Simulation summary

With LDA, we obtain for hexagonal NbSiC2 in P6_3mc a density of states within about 0.4 eV of the Fermi level of 0.388 states/eV per atom.

Calculations on cubic potassium hexafluorosilicate with LDA yield a volume of 13.2 Å³ per atom. Experiment gives it a volume of 14.99 Å³/atom (diffraction).